Computed values

## Zn3Ta2O8 (C2/c), B substituting for Zn (site 2 of 2), 1 in 6
DFT-r2SCAN results
substitution energy: 1.17 eV

## monoclinic ordered Ge$_{0.5}$Si$_{3}$Sn$_{0.5}$C$_{3}$ (Cm), Li$_{i}^{×}$ center, 42-atom supercell, elemental reference states
DFT-r2SCAN results
formation energy: 1.42 eV

## Co3Ag2Cu2 (I4mm)
DFT-r2SCAN results
theoretical band gap: 0.00 eV

## (100) tetragonal SrYSe$_{2}$F surface (P4/nmm), 8.1 Å slab
r²SCAN+D3(BJ)-ATM results
ionization energy: 4.62 eV

## cubic Hf$_{4}$Ta$_{4}$Mn$_{7}$Ru (P$\bar{4}$3m)
DFT-PBEsol results
density of states within about 0.4 eV of the Fermi level: 0.723 states/eV per atom
spin polarisation near the Fermi level: -16.35 %
highest zone-centre vibration of the computed cell: 272.5 cm⁻¹
largest spin moment on one atom: 0.280 μB
energy of mixing from HfTaMn2 and HfTaRu2 in the Fm-3m structure: -15.12 meV/atom

## tetragonal RhHg$_{2}$ (P4/mmm), V$_{Rh}^{×}$ center, simulation box of 24 atoms
DFT (LDA) results
density of states within about 0.4 eV of the Fermi level: 0.422 states/eV per atom

## Ra2LaOsO6 (Fm-3m)
HSEsol results
remark: not the ground state
largest spin moment on one atom: 1.684 μB

## Hf$_{3}$SnSe$_{6}$Te$_{2}$, Br$_{Te}$ center (next to 3 Hf) in a sheet, 1-in-6 replacement
HISS results
density of states within about 0.4 eV of the Fermi level: 0.095 states/eV per atom

## CsBrF6 (R-3m)
DFT-r2SCAN results
volume: 18.3 Å³ per atom
experiment: CsBrF6 (R-3): volume = 17.48 Å³/atom (diffraction)

## monoclinic Ga$_{3}$Al$_{2}$N$_{3}$SbAs (Cm)
SCAN+rVV10 results
remark: doubtful: it includes the strain energy of another functional's geometry
energy of mixing from Ga3Al2N3As2 and Ga3Al2N3Sb2 in the Cm structure: 71.71 meV/atom

## rhombohedral InRhF$_{6}$ (R$\bar{3}$), Mn$_{Rh}$ center, 1-in-4 replacement
DFT-r2SCAN results
largest spin moment on one atom: 3.784 μB

## 1T-titanium diselenide, Ca$_{Ti}$ center, 1-in-9 replacement
rVV10 results
substitution energy: 0.70 eV

## Al6C3N2 (R-3m), Mn substituting for Al (next to 1 C and 3 N), 1 in 24
DFT (LDA) results
net spin moment of the cell: 4.037 μB
largest spin moment on one atom: 3.605 μB

## monoclinic YClBr$_{2}$ (C2/m), atomically thin sheet, thickness of 5 layers
optPBE-vdW results
electron affinity: 3.71 eV

## cubic potassium hexabromoiridate(IV) (K$_{2}$IrBr$_{6}$) (Fm$\bar{3}$m)
DFT-r2SCAN results
formation energy: -1.21 eV per atom

## cubic Cs$_{2}$KCrBr$_{6}$ (Fm$\bar{3}$m)
SevenNet-0 (machine-learned potential) results
volume: 37.6 Å³ per atom